{"compound": "Heusler SnNi2Sc", "space_group": "#225", "method": "BEEF-vdW", "volume [Å³/atom]": 15.6, "expt.": "volume = 15.10 Å³/atom (diffraction)"}
{"compound": "PtMgF6", "space_group": "#148", "method": "r2SCAN meta-GGA", "volume [Å³/atom]": 12.3}